First-principles data

ZnAl2O4 spinel (Fd-3m) / HSE06@PBE / computed widest gap in the density of states around EF: 5.684 eV / computed HOMO-LUMO energy gap ΔEHL: 5.684 eV
Mn2NiAu(1 1 0) slab (P4/mmm), 8.3 Å slab / DFT (LDA) / work function φ: 4.60 eV
MnZn5Se6 (Pmm2) / DFT-HSE06 / computed widest gap in the density of states around EF: 1.928 eV / computed HOMO-LUMO energy gap ΔEHL: 1.928 eV / highest spin moment of any atom: 4.466 Bohr magnetons
InAlO3(1 0 0) slab (C2/m), 12.6 Å slab / DFT-PBE / IP: 6.70 eV
ordered Sc0.5Ga0.5N(11-20) slab (P3m1), 6.8 Å slab / PET-OMat-S (machine-learned potential) / specific surface energy: 1.31 J/m^2
TiAuCu2(1 1 0) slab (P4/mmm), 8.9 Å slab / DFT-PBEsol / mean nearest-neighbour distance: 2.582 Å / height difference between the highest and lowest nuclei in the film: 6.766 Å / separation of the closest pair of atoms: 2.535 Å
Zn2CdHg3Te6(0 1 0) slab (Cm), 13.4 Å slab / DFT (LDA) / IP: 5.23 eV
rutile-type MnF2(0 0 1) slab, 5.0 Å slab / DFT-PBEsol (remark: not the ground state) / mean nearest-neighbour distance: 1.954 Å / height difference between the highest and lowest nuclei in the film: 3.139 Å / separation of the closest pair of atoms: 1.910 Å
NaNO2 (Imm2), (100) surface, 3.5 Å film / HSE06@PBE / IP: 7.06 eV
ordered In0.5Ga0.5Se (R3m), iodine on the selenium site (I_{Se}) (next to 3 Ga), 1 in every 14, with +2% equibiaxial strain parallel to (0001) in the ordered crystal's frame / PBE+D3(BJ) / substitutional energy: 0.93 eV
TiSe2O6 (P21/c) / SevenNet-0 (machine-learned potential) / volume per atom: 15.2 Å3/atom; vs observed: volume 13.75 Å³/atom (diffraction)
karrooite (MgTi2O5) (Cmcm), (0 0 1) surface plane, 15.0 Å slab / DFT-PBEsol / IP: 6.11 eV
ordered Hf0.5Zr0.5O2(0 1 0) slab (Pmmn), 5.4 Å slab / DFT (LDA) / conduction band minimum below the vacuum level: 2.76 eV
TaNbCN (Pmm2), phosphorus on the nitrogen site (P_{N}) (next to 2 Nb and 4 Ta), doped with 12.5% phosphorus / DFT-PBEsol / lattice constant a: 3.145 Å / unit-cell parameter b: 4.460 Å / unit-cell edge length c: 6.364 Å / average distance from the dopant site to its 6 nearest neighbors: 2.433 Å / lattice volume change on a per-atom basis: 3.395 %
NiSiAs(1 1 0) slab (F-43m), 9.9 Å slab / DFT-r2SCAN / work function φ: 4.80 eV
GeSi3H, sheet / DFT-PBE / conduction band minimum below the vacuum level: 3.84 eV